DFT results

Within DFT (PBEsol), the (010) surface plane of monoclinic LaSeO3F (P21/m, #11) (3.7 Å thick film) is found to have a calculated VBM–CBM gap of 3.74 eV.
The (100) surface plane of monoclinic KGdPdO3 (C2/m, #12) (6.3 Å thick film) was studied in hybrid DFT (HSE06), where its calculated VBM–CBM gap equals 2.33 eV.
monoclinic PtPd3Te4Se4 (Cm, #8) was studied in LAK, where its calculated VBM–CBM gap equals 0.00 eV.
The (110) surface plane of orthorhombic In3As2Sb (Cmc21, #36) (4.3 Å thick film) was studied in hybrid DFT (HSE06), where its calculated VBM–CBM gap equals 2.33 eV.
Within DFT (PBEsol), a (100) film of CoSe2 (about 9 Å thick, with Te for the outermost Se) is found to have a calculated VBM–CBM gap of 0.00 eV.
The (001) surface plane of orthorhombic MnCo5Ga6 (Immm, #71) (12.0 Å thick film) was studied in PBEsol+DMFT, where its calculated VBM–CBM gap equals 0.00 eV.
cubic Ba4Te3Se (Im-3m, #229) was studied in hybrid DFT (HSE06), where its calculated VBM–CBM gap equals 1.59 eV.
The (001) surface plane of tetragonal Nb5Se4 (I4/m, #87) (5.1 Å thick film) was studied in DFT (r2SCAN), where its calculated VBM–CBM gap equals 0.00 eV. In the lab, bulk Nb5Se4 (I4/m) shows a band gap of 0 eV (a metal, no gap).